Simulation summary

| Compound | Symmetry | System | Method | Atomic volume [Å³ per atom] | experimental value |
|---|---|---|---|---|---|
| Heusler LuCo2Sn | - | - | DFT-r2SCAN | 16 | - |
| Cu2WO4 | I41/amd | - | DFT-PBE | 16 | Cu2WO4 (P1): volume 12.58 Å³/atom (diffraction) |
| NaFeS2 | P1 | - | DFT-r2SCAN | 22 | NaFeS2 (I222): volume 22.84 Å³/atom (diffraction) |
| K2PdBr5 | P4/mmm | - | r2SCAN+rVV10 | 32 | - |
| LaHBr2 | P63/mmc | - | rev-vdW-DF2 | 25 | - |
| BeTe2 | P-421m | - | rev-vdW-DF2 | 28 | - |
| MnTeO4 | I41md | - | PBE+U | 12 | - |
| K3InBr4 | Pm-3m | - | DFT-r2SCAN | 36 | - |
| Ca2SiSe4 | Fddd | - | HSEsol | 27 | - |
| Cs4Fe2O3Te2 | P-3m1 | - | DFT-HSE06 | 34 | - |
| KNi2F8 | P-1 | - | r2SCAN+rVV10 | 13 | - |
| Hf3Pt3Sb4 | I-43d | - | r2SCAN+rVV10 | 21 | - |
| Y2Ta3C5 | R-3m | - | DFT-PBE | 13 | - |
| Pt2SnGeTe2 | P-1 | - | r2SCAN+rVV10 | 23 | - |
| Ce3Ta2N6 | I4/mmm | - | DFT-r2SCAN | 15 | - |
| CmBO3 | P21/m | - | DFT-HSE06 | 12 | - |
| ZrZn2Al2 | Cmmm | - | DFT-r2SCAN | 16 | - |
| Mg2OTe | Pna21 | - | DFT-PBE | 20 | - |
| TiTaN3 | Pnma | - | DFT-r2SCAN | 11 | - |
| Zr2Co3Bi2 | P-4m2 | - | DFT-r2SCAN | 18 | - |
| potassium hexachloropalladate | I4/mmm | - | DFT-r2SCAN | 25 | K2PdCl6 (Fm-3m): volume 24.86 Å³/atom (diffraction) |
| CrF3 | Im-3 | - | r2SCAN+U | 17 | - |
| Co4Be3As | Cmmm | - | DFT-r2SCAN | 9 | - |
| LuAgSe2 | R-3m | - | DFT-r2SCAN | 25 | - |
| ordered Hf0.5Ti0.5O | P-6 | - | DFT-r2SCAN | 11 | - |
| cesium tetraiodoferrate(III) | I-4 | - | r2SCAN+U+rVV10 | 43 | CsFeI4 (P21/c): volume 43.56 Å³/atom (diffraction) |
| V3CN | P1 | - | DFT-r2SCAN | 10 | - |
| BiCrSe3 | Pnma | - | r2SCAN+rVV10 | 24 | - |
| ilmenite-type TlSbO3 | R-3 | - | r2SCAN+rVV10 | 17 | TlSbO3 (P6322): volume 17.40 Å³/atom (diffraction) |
| Cs2AuICl6 | C2/m | - | DFT-r2SCAN | 36 | - |
| PH3BrCl3 | P1 | nonmagnetic calculation | r2SCAN+D4 | 20 | - |
| K2LiAsS4 | I-42m | - | r2SCAN+rVV10 | 23 | - |